First-principles data

CaAuCd3 (space group #107) / PET-OMat-S (machine-learned potential) / ΔEf: -0.4 eV atom⁻¹
Mg2In2O5 (space group #194) / r²SCAN / ΔEf: -2.3 eV atom⁻¹
RbK5As2 (space group #156) / r²SCAN / ΔEf: -0.5 eV atom⁻¹
antiperovskite Na3SeH / GGA-PBEsol / ΔEf: -0.7 eV atom⁻¹
MgLuPd4In2 (space group R-3m) / r²SCAN / ΔEf: -0.8 eV atom⁻¹
NaTiTa2O6 (space group Fm-3m) / MACE-MPA-0 (machine-learned potential) / ΔEf: -2.4 eV atom⁻¹
CsAsF4 (cesium tetrafluoroarsenate(III)) (space group #5) / GGA-PBEsol / ΔEf: -2.4 eV atom⁻¹
K2SBr3Cl3 (space group #42) / DFT-LDA / ΔEf: -1.2 eV atom⁻¹
Ag2BiSbSe4 (space group #67) / GGA-PBEsol / ΔEf: -0.2 eV atom⁻¹
Cu2CdSiTe4 (space group Aem2) / DFT-LDA / ΔEf: -0.1 eV atom⁻¹
KSnBi (space group P63mc) / GGA-PBEsol / ΔEf: -0.3 eV atom⁻¹
SrHfP2O8 (space group #147) / GGA-PBEsol / ΔEf: -2.9 eV atom⁻¹
TiSn2NbTe8 (space group #156) / r²SCAN (remark: doubtful: it includes the strain energy of another functional's geometry) / ΔEf: -0.4 eV atom⁻¹
V6MoMn (space group Cmmm) / PET-OMat-S (machine-learned potential) / ΔEf: -0.1 eV atom⁻¹
full-Heusler FeCo2Ga / PET-OMat-S (machine-learned potential) / ΔEf: -0.2 eV atom⁻¹; vs measured: formation enthalpy -103.2 kJ/mol (powder, 298 K, high-temperature direct synthesis calorimetry)
In2Al2NAs3 (space group #156) / GAM / ΔEf: 0.3 eV atom⁻¹